{"formula": "scheelite-type BaWO4", "sg": "I41/a", "case": "(001) surface, 12.9 Å film", "xc": "HSE06@PBE", "EA [eV]": 1.87}
{"formula": "ordered NiGe0.5Si0.5", "sg": "Pmc21, no. 26", "case": "(010)-oriented surface, t_film = 5.6 Å", "xc": "GGA-PBE", "WF [eV]": 4.45}
{"formula": "ZrVSe4", "sg": "Pc, no. 7", "xc": "MACE-MPA-0 (machine-learned potential)", "incompressibility [GPa]": 39}
{"formula": "MgCdZnO3", "sg": "Cm, no. 8", "xc": "GGA-PBEsol", "remark": "doubtful", "harmonic average of the effective mass of holes over crystal directions [m_e]": 0.646}
{"formula": "cubic antiperovskite Sr3PbO", "xc": "WC", "E_f [eV per atom]": -1.67}
{"formula": "α-germanium monoselenide", "case": "2D form, 2-layer slab", "xc": "LDA", "energy of cleavage [J/m^2]": 0.47}
{"formula": "MgZnSe2", "sg": "P3m1", "case": "Cl substituting for Se (next to 1 Mg and 3 Zn), 1 in 18", "xc": "GGA-PBE", "remark": "doubtful", "ΔE_sub [eV]": 0.82}
{"formula": "CoMn", "sg": "Pm-3m, no. 221", "case": "(110)-oriented surface, t_film = 4.0 Å", "xc": "GGA-PBEsol", "surface formation energy [J/m^2]": 2.78}
{"formula": "SnSSe", "sg": "Pm", "case": "sheet, 1 layer", "xc": "PBE+D3", "ionisation energy [eV]": 6.32}
{"formula": "TaMoSe4", "sg": "Cm, no. 8", "case": "neutral point defect V_Se (site 2 of 4), supercell of 36 atoms", "xc": "rVV10", "DOS within ~0.4 eV of E_F [states/eV per atom]": 0.476}
{"formula": "SnGeBi4Se4Te4", "case": "neutral point defect V_Te (site 4 of 4) in a sheet, 28-atom cell, μ_i = μ_i(pure element)", "xc": "r²SCAN", "remark": "doubtful: it includes the strain energy of another functional's geometry", "formation energy [eV]": 1.85}
{"formula": "CoNiSi4", "sg": "P4/mmm, no. 123", "case": "point defect Cu_Ni, 1 out of 4", "xc": "GGA-PBE", "ΔE_sub [eV]": 1.63}
{"formula": "SnSiO4", "sg": "C2221", "case": "(110) surface, 15.8 Å film", "xc": "GGA-PBEsol", "remark": "doubtful: it includes the strain energy of another functional's geometry", "surface formation energy [J/m^2]": 0.45}
{"formula": "HfTiS2Se2", "sg": "Pm, no. 6", "case": "2D form, 2-layer slab", "xc": "GGA-PBE", "remark": "doubtful", "DOS within ~0.2 eV of E_F [states/eV per atom]": 0.118}
{"formula": "Si2C3", "sg": "C2/m, no. 12", "case": "(001)-oriented surface, t_film = 8.4 Å", "xc": "Tersoff (force field)", "surface formation energy [J/m^2]": 2.18}
{"formula": "Cd3SSeTe", "sg": "Imm2, no. 44", "case": "(010)-oriented surface, t_film = 4.4 Å", "xc": "PW91", "EA [eV]": 3.79}
{"formula": "beta-lithium aluminide", "xc": "LDA", "DOS within ~0.2 eV of E_F [states/eV per atom]": 0.177, "average Fermi velocity [10⁵ m/s]": 5.485}
{"formula": "CdPSe3", "sg": "R-3, no. 148", "case": "2D form, 2-layer slab", "xc": "PBEsol+D3", "EA [eV]": 4.40}
{"formula": "rhombohedral aluminium carbide", "sg": "R-3m, no. 166", "case": "(11-20)-oriented surface, t_film = 8.3 Å", "xc": "HSE", "EA [eV]": 3.54}
{"formula": "ordered InP0.5As0.5", "sg": "P3m1, no. 156", "xc": "GGA-PBE", "E_f [eV per atom]": -0.24}
{"formula": "monoclinic digallium triselenide", "xc": "B3LYP", "calculated widest gap in the density of states around E_F [eV]": 2.199, "calculated ε(lowest unoccupied) − ε(highest occupied) [eV]": 2.199, "measured": "band gap = 2.28 eV (optical absorption edge)"}
{"formula": "Li3PS4 (lithium orthothiophosphate)", "sg": "I-42m, no. 121", "case": "(100)-oriented surface, t_film = 5.6 Å", "xc": "HSE06@PBE", "calculated E_g [eV]": 3.81}
{"formula": "4H-tin(IV) sulfide", "sg": "P63mc, no. 186", "case": "2D form, 1-layer-thick film", "xc": "LDA", "EA [eV]": 5.43, "measured": "SnS2 (P-3m1): electron affinity = 4.16 eV (single crystal, 300 K, slight surface contamination, possible band bending, XPS and IPES)"}
{"formula": "fcc indium", "xc": "r²SCAN", "DOS within ~0.4 eV of E_F [states/eV per atom]": 0.423}